How well do first-principles methods describe hilgardite (Ca2B5O9Cl·H2O) (Cc)?

Density: experiment: 2.67 g/cm³ (hilgardite-4M, single crystal); 2.69 g/cm³ (hilgardite-4M, from cell, X-ray); 2.694 g/cm³ (hilgardite, calculated from lattice constants, X-ray cell); 2.71 g/cm³ (hilgardite-4M, measured specific gravity) | calculated: r2SCAN meta-GGA 2.7 g/cm³
Volume: experiment: 10.22 Å³/atom (diffraction) | calculated: r2SCAN meta-GGA 10.2 Å³/atom